DFT results

[GGA-PBEsol] CoPtPdRu (Pmmm, orthorhombic): net magnetic moment μ = 0.78 μ_B/atom
[MACE-MPA-0+D3(BJ) (machine-learned potential)] PbCd2I6 (R3m, rhombohedral): enthalpy of formation = -0.92 eV atom⁻¹
[MACE-MPA-0 (machine-learned potential)] Ge2CO6 (C2, monoclinic) (remark: without LO-TO splitting): maximum zone-center phonon frequency (no LO-TO splitting) = 954 cm^-1
[vdW-DF-cx] YPb3 (Pm-3m, cubic), in the CaPb3 lattice: softest optical mode frequency at q = 0 (negative if unstable) = 59.33 cm^-1
[r2SCAN meta-GGA] HgCdSTe (P-4m2) (remark: without LO-TO splitting): maximum zone-center phonon frequency (no LO-TO splitting) = 246 cm^-1
[optB88-vdW] niobium monophosphide (NbP) (I4_1md, tetragonal), pressure: 5 GPa (remark: without LO-TO splitting): maximum zone-center phonon frequency (no LO-TO splitting) = 395 cm^-1; vs measured: NbP (non-centrosymmetric body-centred tetragonal (NbAs type), I41md) at ambient pressure: highest zone-centre phonon = 389.2 cm⁻¹ (single crystal, 300 K, polarized micro-Raman)
[PBE+D3(BJ)] ZrTiSn2Te8 (P2/m, monoclinic): volume per atom = 29.3 Å³/atom
[GGA-PBEsol] SnSiO4 (P2_1, monoclinic), uniaxial [001] strain of +1.5%, laterally clamped: effective mass of electrons = 0.60 mₑ
[GGA-PBE] Sc4InN5 (R-3m), +1.6% biaxial strain in the (0001) plane, other dimensions held: mean in-plane normal stress in the tension-positive convention = 7.306 GPa
[r2SCAN meta-GGA] barium aluminum tantalate (Ba2AlTaO6) (Fm-3m, cubic): effective mass of electrons = 0.93 mₑ
[GGA-PBEsol] NbVWO8 (Cm, monoclinic): volume per atom = 13.3 Å³/atom
[DFT-LDA] SiSn (Pmma), -3% uniaxial strain along [010], other dimensions held (remark: doubtful: the k-mesh, or the interpolation on it, may be too coarse): softest optical mode frequency at q = 0 (negative if unstable) = -46.00 cm^-1